DFT results

formula & symmetry & system & functional & calculated band gap [eV] & measured \\
\hline
SrPdIn & Pnma & - & DFT (LDA) & 0.00 & - \\
Rh6NiAl5 & Cmmm & (010) surface, 18.8 Å film & HISS & 0.00 & - \\
BiClO$_{2}$Sr & No. 11 & (010)-oriented surface, thickness t = 6.3 Å & DFT-HSE06 & 4.41 & bulk BiClO2Sr (Cmcm): band gap 3.5 eV (powder) \\
AgAuCs$_{2}$Te$_{2}$ & No. 187 & (11-20)-oriented surface, thickness t = 4.7 Å & DFT (LDA) & 2.05 & - \\
Mg2Hf2SbAs & Cmcm & - & DFT-PBEsol & 0.00 & - \\
Ba$_{4}$Hf$_{2}$S$_{12}$TiZr & No. 107 & - & GW (G₀W₀@r2SCAN) & 1.31 & - \\
YbZnSn & - & (11-20) film, about 9 Å thick, with Si for the outermost Sn & DFT-HSE06 & 0.00 & - \\
AlCuPdZn & - & (110) slab, ~11 Å thick, outermost Al replaced by Ga & DFT-HSE06 & 0.00 & - \\
Y3GaSi3 & Imm2 & (100) surface, 9.7 Å film & WC & 0.00 & - \\
AlGaSc & - & (001) slab, thickness ≈ 8 Å, indices referred to the ordered cell, Cd substituted for the outermost Ga & DFT (LDA) & 0.00 & - \\
In$_{4}$LaPd & No. 63 & (110)-oriented surface, thickness t = 4.4 Å & HISS & 0.00 & - \\
VWIrRh5 & Amm2 & - & DFT-HSE06 & 0.00 & - \\
AsAuCuK$_{4}$P & No. 8 & - & DFT-HSE06 & 1.71 & - \\
Ir$_{5}$V$_{4}$W & No. 123 & (110)-oriented surface, thickness t = 5.8 Å & DFT-HSE06 & 0.00 & - \\
Ca$_{3}$Ga$_{4}$P$_{8}$Sr$_{3}$ & No. 5 & - & TPSSh & 1.63 & - \\
LaO$_{9}$Sc$_{3}$Y$_{2}$ & No. 8 & - & GW (G₀W₀@r2SCAN) & 5.10 & - \\